AlB2-type TiB2 [P6/mmm]; PBEsol; elastic constant C33: 472 GPa; elastic constant C44: 276 GPa; elastic constant C66: 302 GPa; vs measured: C33 440 GPa (single crystal), C44 262.6 GPa (single crystal, 300 K), C66 302.7 GPa (resonant ultrasound spectroscopy)
xenotime thulium phosphate; vdW-DF-cx; elastic constant C33: 386 GPa; elastic constant C44: 83.4 GPa; elastic constant C66: 20.7 GPa; vs measured: C44 67 GPa (zircon, earlier measurement), C66 16 GPa (zircon, earlier measurement)
niobium nitride [Fm-3m]; optB88-vdW; elastic constant C33: 674 GPa; elastic constant C44: 70.8 GPa; elastic constant C66: 70.8 GPa; vs measured: C44 117 GPa (295 K, neutron scattering)
rhombohedral Sb [R-3m]; r2SCAN+D3; elastic constant C33: 42.2 GPa; elastic constant C44: 38.9 GPa; elastic constant C66: 39.7 GPa; vs measured: C33 44.8 GPa (trigonal, single crystal, 298 K), C44 39.3 GPa (single crystal, 295 K), C66 34.2 GPa (single crystal, ultrasonic pulse echo)
osmium [P6$_{3}$/mmc]; optB86b-vdW; elastic constant C33: 851 GPa; elastic constant C44: 262 GPa; elastic constant C66: 263 GPa; vs measured: C33 819.9 GPa (single crystal, 300 K), C44 259.2 GPa (single crystal, 300 K), C66 268 GPa (single crystal)
aragonite-type strontium carbonate; BLYP; elastic constant C33: 90.1 GPa; elastic constant C44: 30.3 GPa; elastic constant C66: 21.5 GPa
ammonium chloride phase III; MS2; elastic constant C33: 47.2 GPa; elastic constant C44: 12.4 GPa; elastic constant C66: 12.4 GPa
zinc-blende beryllium telluride; r2SCAN+rVV10; elastic constant C33: 103 GPa; elastic constant C44: 53.0 GPa; elastic constant C66: 53.0 GPa
pyrope (Al$_{2}$Mg$_{3}$Si$_{3}$O$_{12}$); HSEsol; elastic constant C33: 310 GPa; elastic constant C44: 94.3 GPa; elastic constant C66: 94.3 GPa; vs measured: C44 91.6 GPa (pyrope, garnet, single crystal, 298 K)
AlB2-type scandium diboride; r2SCAN0; elastic constant C33: 426 GPa; elastic constant C44: 200 GPa; elastic constant C66: 242 GPa
kagome-staircase nickel orthovanadate; r2SCAN0; elastic constant C33: 256 GPa; elastic constant C44: 69.8 GPa; elastic constant C66: 74.9 GPa
α-bismuth(III) selenide; PBE; elastic constant C33: 3.4 GPa; elastic constant C44: 1.6 GPa; elastic constant C66: 23.3 GPa
B2 cesium bromide; LDA; elastic constant C33: 36.8 GPa; elastic constant C44: 12.5 GPa; elastic constant C66: 12.5 GPa; vs measured: C44 7.49 GPa
matlockite-type lead fluorobromide; r2SCAN0; elastic constant C33: 33.2 GPa; elastic constant C44: 20.0 GPa; elastic constant C66: 30.7 GPa
potassium sulphate [Pnma]; HSE06; elastic constant C33: 49.2 GPa; elastic constant C44: 7.6 GPa; elastic constant C66: 17.6 GPa
alpha-tungsten monoboride; optB88-vdW; elastic constant C33: 556 GPa; elastic constant C44: 208 GPa; elastic constant C66: 235 GPa
CuMnO2 [C2/m]; r2SCAN+rVV10; elastic constant C33: 413 GPa; elastic constant C44: 28.7 GPa; elastic constant C66: 44.3 GPa
CrPdO$_{2}$ delafossite; PBE0; elastic constant C33: 574 GPa; elastic constant C44: 53.0 GPa; elastic constant C66: 83.0 GPa
forsterite (magnesium orthosilicate) [Pnma]; AM05; elastic constant C33: 305 GPa; elastic constant C44: 76.0 GPa; elastic constant C66: 63.2 GPa
BeAlSiO$_{5}$H [P2$_{1}$/c]; vdW-DF3-opt2; elastic constant C33: 308 GPa; elastic constant C44: 103 GPa; elastic constant C66: 76.8 GPa
Tl [P63/mmc]; MS2; elastic constant C33: 60.6 GPa; elastic constant C44: 8.1 GPa; elastic constant C66: 3.9 GPa; vs measured: C33 52.8 GPa (single crystal, 300 K), C44 7.3 GPa (hexagonal, single crystal, 298 K), C66 2.7 GPa (hcp, 300 K)
sodium manganese trifluoride [Pnma]; BLYP; elastic constant C33: 87.9 GPa; elastic constant C44: 21.2 GPa; elastic constant C66: 23.8 GPa
Bi12SiO20 [I23]; r2SCAN0; elastic constant C33: 137 GPa; elastic constant C44: 19.6 GPa; elastic constant C66: 19.6 GPa; vs measured: C44 25 GPa (295 K, piezoelectric resonance)
KI [Fm-3m]; optB88-vdW; elastic constant C33: 35.2 GPa; elastic constant C44: 3.6 GPa; elastic constant C66: 3.6 GPa; vs measured: C44 3.7 GPa (cubic, single crystal, 298 K)